Simulation summary

ScAgSe$_{2}$ in No. 164, biaxial ε$_{∥}$ = -0.75%, (0001) plane
functional: PBEsol
lowest zone-center optical phonon frequency (negative if imaginary): 64.64 cm-1
κ$_{l}$,avg (300 K): 1.281 W/m-K
κ$_{lat}$ ⊥ c at 300 K: 1.423 W/m-K
κ$_{ph}$ ∥ c at 300 K: 0.996 W/m-K
average lattice thermal conductivity of the isotopically pure crystal at 300 K: 1.283 W/m-K

CaCu$_{2}$Si$_{2}$ in No. 139
functional: r2SCAN
V/N: 16.0 A^3/atom
lab value: volume 16.32 Å³/atom (diffraction)

2H-tin disulfide, biaxial ε$_{∥}$ = -0.5%, (0001) plane
functional: LDA
energy difference ΔE with respect to the unstrained lattice: 0.554 meV per atom
mean in-plane stress σ$_{∥}$ (positive = tensile): -0.777 GPa

TcSi in No. 198
functional: LDA
V/N: 13.0 A^3/atom

fluorite-type cobalt disilicide, uniaxial strain ε = +0.75% along [001]
functional: r2SCAN
remark: without LO-TO splitting
ω$_{max}$(Γ): 347 cm-1

quartz (silica) in No. 154
functional: PBEsol
mass density: 2.578 g/cm^3
mean nearest-neighbour (NN) spacing: 1.621 angstrom
a: 4.958 angstrom
c lattice constant: 5.453 angstrom
average Si-site bond length (4 nearest neighbors): 1.623 angstrom
lab value: density 2.65 g/cm³ (α-quartz (low quartz)), a = 4.913, c = 5.405 Å (α-quartz)

antifluorite rubidium selenide
functional: PBEsol
electron effective mass: 0.31 m₀

L10 PtZn in P4/mmm, at 5 GPa
functional: optB88-vdW
V/N: 14.4 A^3/atom
lab value: PtZn (P4/mmm) at ambient pressure: volume 14.40 Å³/atom (diffraction)

YAlN$_{2}$ in No. 156
functional: GW (G0W0 from PBE)
calculated energy band gap: 2.69 eV

hcp Hf in P63/mmc
functional: PBEsol
electronic density of states near the Fermi level (within about 0.2 eV): 0.797 states/eV per atom
mean Fermi speed: 3.937 10⁵ m/s
intraband plasma frequency ω$_{p}$ (isotropic average): 4.239 eV
ħω_p,ab: 4.147 eV
intraband plasma energy for polarisation parallel to the c axis: 4.418 eV
orientationally averaged ρλ figure of merit: 13.61 10⁻¹⁶ Ω m²

wurtzite CdSe in P63mc
functional: r2SCAN+rVV10
electron effective mass: 0.10 m₀
lab value: electron mass 0.13 m_e (wurtzite, 300 K)

α-lithium aluminate, biaxial ε$_{∥}$ = -0.8%, (11-20) plane
functional: r2SCAN
calculated minimum direct band gap: 7.732 eV

InAl$_{2}$N$_{3}$ in No. 156, biaxial ε$_{∥}$ = -3%, (0001) plane
functional: HSE06
calculated energy band gap: 2.16 eV

half-Heusler TiPtGe in No. 216, at 6 gigapascals
functional: PBEsol
a: 5.854 angstrom
mass density: 10.45 g/cm^3
mean nearest-neighbour (NN) spacing: 2.535 angstrom
shortest Ge nearest-neighbour distance: 2.535 angstrom
longest Ge–neighbour distance in the first coordination sphere: 2.535 angstrom
volume change: -3.254 %
lab value: TiPtGe (F-43m) at ambient pressure: a = 5.935 Å (powder, diffraction)

Y$_{3}$Cu$_{2}$Au in No. 164
functional: PBE
ΔE$_{f}$: -0.46 eV atom⁻¹

Na$_{3}$LiTe$_{2}$ in No. 224
functional: PBEsol
extraordinary minus ordinary refractive index: 0.000